Formula & Space group & System & Functional & Remark & Atomic volume [Å^3/atom] & expt. \\
\hline
CaSnZr2O6 & Pmm2 & - & WC & doubtful: it relaxed to a cell whose proportions differ from the given one's by over 8% & 14.1 & - \\
Pb4CdSe3Te2 & Cm & - & DFT-PBE & - & 30.7 & - \\
Y$_2$Sc$_2$InN$_5$ & R3m & - & DFT-r2SCAN & - & 13.0 & - \\
CuAu-I ordered In$_{0.5}$Ga$_{0.5}$As & - & - & DFT (LDA) & - & 24.9 & - \\
ordered Ba$_{0.2}$Ca$_{0.8}$VO$_3$ & P1 & - & PBE+U & - & 11.9 & - \\
BaTiO$_3$ (barium titanate) & Amm2 & -1% biaxial strain in the (001) plane & DFT-PBE & - & 13.1 & unstrained BaTiO3 (Amm2): volume 12.87 Å³/atom (diffraction) \\
BaCaZr2O6 & Pm & - & DFT-PBEsol & - & 14.4 & - \\
Sr$_2$TiSnO$_6$ & P4/mmm & at 5 GPa & MACE-MPA-0 (machine-learned potential) & - & 12.6 & - \\
NbW3Se8 & Pmm2 & - & GFN1-xTB (tight binding) & - & 18.5 & - \\
Pd$_3$NiSi$_8$ & Cmmm & - & PW91 & - & 16.0 & - \\
Co$_7$Ni & Pmm2 & +0.75% biaxial strain in the (001) plane & DFT-r2SCAN & - & 10.7 & - \\
LiLu$_4$AlS$_8$ & F-43m & - & MACE-MPA-0 (machine-learned potential) & - & 23.0 & - \\
ordered Mg$_{0.2}$Cd$_{0.8}$O & Cm & +2% uniaxial strain along [010] & DFT-PBEsol & - & 15.2 & - \\
AgGaO2 & P3m1 & - & DFT-PBE & - & 14.0 & AgGaO2 (Pna21): volume 13.59 Å³/atom (293 K, diffraction) \\
CoNiGeSi & Pm & -2.4% uniaxial strain along [100] & MACE-MPA-0 (machine-learned potential) & - & 12.5 & - \\
beta-germanium telluride & - & - & rSCAN & - & 26.6 & volume 27.27 Å³/atom (diffraction) \\
In4O4SSe & Pmmm & +1% biaxial strain in the (001) plane & PET-MAD-S 1.6 (machine-learned potential) & - & 17.6 & - \\
TaPbSe$_2$ & P-6m2 & at 4 GPa & revPBE & - & 23.9 & TaPbSe2 (P-6m2) at ambient pressure: volume 23.96 Å³/atom (diffraction) \\
LiAgFeTe2 & C2/m & at 1.5 GPa & DFT-PBEsol & not the ground state & 24.2 & - \\
HfZr2TiO8 & C222 & - & MACE-MPA-0 (machine-learned potential) & - & 14.0 & - \\
Ni2HgSn & P6mm & - & DFT-PBE & - & 18.1 & - \\
ordered CuIn$_{0.5}$Al$_{0.5}$O$_2$ & Imm2 & -0.5% biaxial strain in the (100) plane & SevenNet-0+D3(BJ) (machine-learned potential) & - & 11.9 & - \\
Ge3C & P-4m2 & - & GFN1-xTB (tight binding) & - & 18.3 & - \\
Ga$_2$AlSb$_3$ & Cm & Imm2 order & DFT-PBEsol & - & 28.7 & - \\
In3AlAs4 & Cm & - & DFT-PBE & - & 28.2 & - \\
CoAgAl & I4mm & -1.6% uniaxial strain along [001] & DFT-PBE & - & 13.9 & - \\
Ba$_3$SrNb$_2$O$_9$ & P-3m1 & +2% uniaxial strain along [0001] & PET-MAD-S 1.6 (machine-learned potential) & - & 15.8 & unstrained Ba3SrNb2O9 (P63/mmc): volume 16.33 Å³/atom (diffraction) \\
γ-silicon nitride & Fd-3m & at 4 GPa & PET-OMat-S (machine-learned potential) & - & 8.3 & Si3N4 (P63/m) at ambient pressure: volume 10.40 Å³/atom (295 K, diffraction) \\
ordered AlP$_{0.5}$As$_{0.5}$ & Cm & - & GFN1-xTB (tight binding) & - & 21.5 & - \\
ordered Ga$_{0.5}$Al$_{0.5}$BN$_2$ & P-6m2 & at 4 GPa & MACE-MPA-0+D3(BJ) (machine-learned potential) & - & 10.0 & - \\
AgNaCl$_2$ & R-3m & - & PET-MAD-S 1.6 (machine-learned potential) & - & 21.9 & - \\
ordered InP$_{0.5}$As$_{0.5}$ & Pmn2$_1$ & - & GFN1-xTB (tight binding) & - & 27.3 & - \\